Formula; Symmetry; Case; expt.; Theory; Remark; Highest optical phonon frequency at Γ [1/cm]
La₂TiScO₆; P4/mmm, no. 123; -; -; SevenNet-0 (machine-learned potential); without LO-TO splitting; 694
hexagonal WSi₂; P6₂22, no. 180; -4.5% (0001) biaxial strain, out-of-plane dimension fixed; WSi2 (I4/mmm): highest zone-centre phonon = 450 cm⁻¹ (film, Raman scattering); MACE-MPA-0+D3(BJ) (machine-learned potential); without LO-TO splitting; 499
alpha-SnO; P4/nmm; -1.6% biaxial strain in the (001) plane; -; revPBE+D3(BJ); without LO-TO splitting; 544
HfVN₂; P6̄m2, no. 187; -; -; GGA-PBEsol; without LO-TO splitting; 674